Calculated properties

| formula | space group | functional | remark | result | experimental value |
|---|---|---|---|---|---|
| rhombohedral cesium lithium rhenium oxide CsLi$_2$Re$_3$O$_{12}$ | R-3c | r2SCAN meta-GGA | - | formation energy per atom -1.99 eV per atom | - |
| monoclinic disodium carbonate | C2/c | r2SCAN meta-GGA | - | atomic volume 14.1 Å3/atom | Na2CO3 (C2/m): volume = 11.39 Å³/atom (110 K, diffraction) |
| tetragonal Zr$_2$ScON$_2$ | I4/mmm | DFT (PBEsol) | - | minimum eigenvalue of the electron-phonon resistivity tensor ρ$_e$-ph at 300 K 11.61 μΩ-cm; resistivity anisotropy ρ$_{max}$/ρ$_{min}$ 4.18; resistivity of a square wire of width 8 nm at 300 K 20.6 μΩ-cm | - |
| monoclinic rubidium thallium chromium oxide RbTl$_2$Cr$_3$O$_{12}$ | C2/m | r2SCAN+rVV10 | without LO-TO splitting | highest Γ-point phonon frequency 1028 cm-1 | - |
| NaLiAs2Se4 | Pc | at 0 K, r2SCAN+rVV10 | - | largest linear electro-optic coefficient at constant strain 27.98 pm/V; maximum n³r (clamped) 875.6 pm/V; constant-strain n³r normalised by the permittivity along the field for the most favourable direction 53.03 pm/V | - |
| monoclinic AlNaSi$_2$S$_6$ | Cc | r2SCAN meta-GGA | - | formation energy per atom -1.03 eV per atom | - |
| hexagonal antiperovskite BiBa$_3$N | - | DFT (PBEsol) | - | mean linear thermal expansion coefficient at 300 K (full QHA, PBEsol) 19.5 ppm/°C; fraction of the positive thermal expansion canceled by negative-Grüneisen modes at 300 K (PBEsol) 0.0 %; adiabatic compression heating coefficient at 300 K calculated with PBEsol 13.2 K/GPa | - |
| L21 InAg$_2$La | - | r2SCAN meta-GGA | - | mass density 8.35 g/cc; energy relative to competing phases 15 meV/atom; cohesive energy 3.42 eV per atom; total density of states (TDOS) at E$_F$ 0.36 per eV per atom | - |
| cubic trilithium niobate | I-43m | DD-r2SCANH with spin-orbit coupling | - | DD-r2SCANH minimum direct gap minus fundamental gap 0.00 eV | - |
| rhombohedral rubidium vanadium chloride RbVCl$_6$ | R-3 | r2SCAN+rVV10 | - | min. optical phonon freq. 59 cm-1; highest Γ-point phonon frequency including LO–TO splitting 387 cm-1; frequency of Rb vibrating in phase with its periodic images 66 cm-1 | - |
| orthorhombic barium bromide iodide | Pnma | r2SCAN, of the electrons alone | - | refractive index anisotropy (Δn) 0.005; index of refraction 1.965 | - |
| TiBF | Cmcm | r2SCAN+rVV10 | - | formation energy per atom -1.90 eV per atom | - |
| monoclinic Tl$_3$O$_2$H$_2$Cl | Cm | vdW-DF-cx | - | mass density 7.56 g/cc | - |
| monoclinic mercury aluminum sulfide HgAlS$_2$ | C2/m | HSE06 hybrid DFT | - | calculated band-gap energy 2.96 eV | - |
| triclinic sodium vanadium tungsten oxide NaVWO$_6$ | P1 | r2SCAN meta-GGA | - | formation energy per atom -2.36 eV per atom | - |
| cubic intermetallic ScZrCd$_2$ | Pm-3m | r2SCAN meta-GGA | - | majority-minus-minority spin polarisation of the current -25 %; smallest unscreened plasma frequency for any polarisation direction 2.58 eV; ω$_p$ (maximum over directions) 2.58 eV; resistivity × mean free path (ρλ) 25.3 10⁻¹⁶ Ω m²; minimum ρλ over the transport axes 25.3 10⁻¹⁶ Ω m²; resistivity scaling figure of merit ρ$_0$ × λ (worst axis) 25.3 10⁻¹⁶ Ω m² | - |